Simulation summary

Task: estimate the r2SCAN result for anatase-type SnO₂ (No. 141).
Answer: formation energy from the elements -1.78 eV per atom
In the lab, SnO2 (cassiterite, P42/mnm) shows a formation enthalpy of -581 kJ/mol (298 K).

Task: estimate the r2SCAN result for intermetallic Li₂CdAl (No. 216).
Answer: formation energy from the elements -0.23 eV per atom

Task: estimate the r2SCAN result for NaHf5Al4C8 (R-3m).
Answer: formation energy from the elements -0.66 eV per atom

Q: What does r2SCAN give for Fe4Ni3 (P-1)?
A: The formation energy from the elements is -0.06 eV per atom.

Task: estimate the r2SCAN+rVV10 result for RbXeF₅ (No. 62).
Answer: formation energy from the elements -1.49 eV per atom

Task: estimate the HSE06 result for γ′-GaSe (No. 166).
Answer: formation energy from the elements -0.69 eV per atom
Experiment gives GaSe (P-6m2) a formation enthalpy of -159 kJ/mol, or -0.824 eV/atom (298 K).

Task: estimate the r2SCAN+rVV10 result for tetradymite-type Sb₂Te₂Se.
Answer: formation energy from the elements -0.20 eV per atom

Q: What does r2SCAN give for GeTe₂ (No. 142)?
A: The formation energy from the elements is -0.03 eV per atom.

Q: What does optB86b-vdW give for rubidium oxide (Rb₄O) (No. 65)?
A: The formation energy from the elements is -0.66 eV per atom.

Task: estimate the r2SCAN result for Nb₂Ta₃C₄N (No. 12).
Answer: formation energy from the elements -0.78 eV per atom

Task: estimate the HSE06 result for manganese gallium oxide (MnGaO₃) (No. 51).
Answer: formation energy from the elements -1.93 eV per atom

Task: estimate the r2SCAN result for Cr₂PrSi₂C (No. 123).
Answer: formation energy from the elements -0.41 eV per atom

Task: estimate the r2SCAN+U result for VMgSiO₄ (No. 62).
Answer: formation energy from the elements -2.88 eV per atom

Q: What does optB86b-vdW give for barium oxide (Ba₄O₃) (No. 166)?
A: The formation energy from the elements is -2.31 eV per atom.

Task: estimate the r2SCAN result for cobalt gallium oxide (CoGaO₃) (No. 12).
Answer: formation energy from the elements -1.65 eV per atom

Task: estimate the r2SCAN result for YVB₂O₆ (No. 148).
Answer: formation energy from the elements -2.99 eV per atom